Simulation summary

[SevenNet-0 (machine-learned potential)] hexagonal CeNiAs (P6₃/mmc): bulk modulus = 104 GPa
[PET-OMAD-S (machine-learned potential)] trigonal Sn₂SiGe₃ (P3m1): bulk modulus = 56 GPa
[PET-MAD-S 1.6 (machine-learned potential)] triclinic In₂AlGa₂As₅ (P1): bulk modulus = 61 GPa
[r2SCAN meta-GGA] hexagonal WO3 (P6/mmm): bulk modulus = 194 GPa [observed: WO3 (P21/c): bulk modulus 27 GPa]
[MACE-MPA-0 (machine-learned potential)] monoclinic In₃AlGaN₂As₃ (Cm): bulk modulus = 72 GPa
[PET-MAD-S 1.6 (machine-learned potential)] orthorhombic HfZrTiN₃ (Imm2): bulk modulus = 224 GPa
[DFT (PBEsol)] monoclinic SnSi₅C₆ (Cm): bulk modulus = 204 GPa
[DFT (PBEsol)] ZrTi3Si4 (Pm): bulk modulus = 154 GPa
[GFN1-xTB (tight binding)] monoclinic PbSi₂N₄ (Pm): bulk modulus = 123 GPa
[PET-OMAD-S+D3(BJ) (machine-learned potential)] Zn3GaAlN4 (Cc): bulk modulus = 101 GPa
[rigid-ion Morse (force field)] monoclinic Ba₂SrCo₃O₆ (C2): bulk modulus = 70 GPa
[DFT (PBEsol)] monoclinic CdHgZn₂Se₄ (Pm): bulk modulus = 56 GPa
[revPBE] tetragonal Na₂BrF (P4/mmm): bulk modulus = 21 GPa
[PET-OMat-S (machine-learned potential)] rock-salt caesium bromide (Fm-3m): bulk modulus = 11 GPa [observed: CsBr (Pm-3m): bulk modulus 15.8 GPa (295 K, average of room-temperature measurements in Landolt-Börnstein)]
[PET-MAD-S 1.6 (machine-learned potential)] monoclinic TaNb₃P₄ (C2): bulk modulus = 170 GPa
[GFN1-xTB (tight binding)] InGa3Al2P6 (P1): bulk modulus = 71 GPa
[MACE-MPA-0 (machine-learned potential)] wurtzite GaN (P63mc): bulk modulus = 155 GPa [observed: bulk modulus 180 GPa]
[SevenNet-l3i5 (machine-learned potential)] Sn3Ge3N8 (P-6): bulk modulus = 114 GPa
[PET-OMat-S (machine-learned potential)] monoclinic PdNiSi₂ (P2₁): bulk modulus = 157 GPa
[MACE-MPA-0+D3(BJ) (machine-learned potential)] rhombohedral CdInAlO₄ (R3m): bulk modulus = 151 GPa
[PET-MAD-S 1.6 (machine-learned potential)] YInSc3N5 (Cm): bulk modulus = 176 GPa
[DFT (PBE)] tetragonal Ba₃SrF₄Cl₄ (I4mm): bulk modulus = 42 GPa
[SevenNet-0 (machine-learned potential)] monoclinic Fe₂AlGaF₁₀ (C2/m): bulk modulus = 89 GPa
[DFT (PBEsol)] AlInPAs (Pm): bulk modulus = 70 GPa